Simulation summary

formula	symmetry	case	method	remark	result	lab value
rock-salt InN	Fm-3m	-	HISS	doubtful	theoretical band gap Eg 2.0 eV	InN (P63mc): band gap = 0.67 eV
Ba2LaTaO6	C2/m	at 2.5 GPa	PBEsol	without LO-TO splitting	top zone-centre optical mode 786 cm^-1	-
CsNbO3	R3m	on the lattice of TlNbO3	HSE06	-	theoretical band gap Eg 4.2 eV	-
NbNi2	Fd-3m	-	OFR2	-	ΔEf -0.2 eV atom⁻¹	-
ordered Cs0.5Rb0.5PbCl3	Pmn21	-	PBEsol	-	theoretical band gap Eg 3.1 eV	-
LaY3O8	Cm	-	vdW-DF-cx	doubtful: it includes the strain energy of another functional's geometry	ΔEf -3.1 eV atom⁻¹	-
zinc-blende InSb	F-43m	-	GAM	-	atomic volume 39 Å^3/atom	volume = 33.85 Å³/atom (diffraction)
Ca3Ga3Ge2SbO14	P321	-	PBEsol	-	lowest zone-center optical phonon frequency (negative if imaginary) -26.74 cm^-1; average electronic part of the relative permittivity 3.606; polarization-averaged long-wavelength refractive index 1.899; linear birefringence (e-ray index minus o-ray index) 0.042	-
In3Al2N2P3	R3m	+2.4% uniaxial strain along [1-100]	r2SCAN+D4	-	atomic volume 19 Å^3/atom	-
TiZrGeSe6	R3	-	r2SCAN+SOC	-	near-Fermi-level density of states (DOS, window half-width ≈ 0.2 eV) 0.254 states/eV per atom	-
Mg5ZnTe6	P-31m	-	HSE06	-	unit-cell edge length a 7.246 Å; lattice parameter c 6.789 Å; crystal density 5.123 g/cm³; average nearest-neighbor distance 2.936 Å; minimum first-shell coordination distance d_min of Zn 2.920 Å; largest Zn–ligand distance in the first coordination shell 2.920 Å	-
Ca2PF	Pmmn	+2% biaxial strain in the (001) plane	PBEsol	-	atomic volume 21 Å^3/atom	-